Calculated properties

* NaLiP2Se4 [Cm, #8], using the NaLiAs2Se4 cell parameters: HSE06@PBE calculated lowest direct bandgap 0.566 eV
* AgBiO2 [P4mm]: r²SCAN (remark: doubtful: the gap is so narrow that the bands may be crossed or inverted) calculated lowest direct bandgap 0.772 eV
* CdSiMoO6 [P312, #149]: TPSS conduction-band effective mass 1.17 m_e
* Sn2Ge3Si3 [Cm, #8], under uniaxial strain of +1% in the [100] direction: PET-MAD-S 1.6 (machine-learned potential) E(ε) − E(0) 0.798 meV/atom, axial stress under uniaxial loading (tensile positive) 1.060 GPa
* GaP (gallium phosphide): PBE+D3(BJ) atomic volume 21 Å³/atom; vs measured: volume 20.24 Å³/atom (diffraction)
* Cd6ZnS7 [I-4m2, #119]: PET-OMat-S+D3(BJ) (machine-learned potential) bulk modulus 61 GPa
* tetragonal perovskite barium titanate, (100) biaxial strain, ε = -1.5%: PBEsol softest optical mode frequency at q = 0 (negative if unstable) -186.7 cm⁻¹
* Ti [P6/mmm], at 8 GPa: PBEsol (remark: doubtful: the average over energy may be far from the value at the Fermi level itself, and can even change the other way) DOS within ~0.2 eV of EF 0.937 states/eV per atom
* Co3NiSi8 [Cmmm, #65], P = 10 GPa: PBEsol maximum distance from Ni to its first-shell neighbors 2.293 Å, dilatation ΔV/V -4.624 %
* GeSiO4 [P63, #173], P = 9 GPa: PBE0@PBE calculated energy band gap 7.2 eV
* hcp indium [P63/mmc, #194]: PBEsol DOS within ~0.2 eV of EF 0.453 states/eV per atom, mean Fermi velocity ⟨vF⟩ 13.97 10⁵ m/s
* cubic strontium hafnate [Pm-3m, #221]: vdW-DF atomic volume 15 Å³/atom
* BaAl2ZrO6 [P4/mmm, #123]: HSE06@PBE calculated energy band gap 3.6 eV
* ReMn5Pt2 [P4/mmm]: LDA DOS within ~0.2 eV of EF 0.774 states/eV per atom, spin polarisation near the Fermi level -9.68 %, largest atomic spin magnetic moment 2.827 μB
* TaNi3 [Pmmn, #59], under uniaxial strain of -1.2% in the [010] direction: PBE maximum distance from Ni to its first-shell neighbors 2.700 Å, mean ε_trans 0.330 %
* Au2CuSn [C2/m, #12], P = 0.5 GPa: rSCAN atomic volume 18 Å³/atom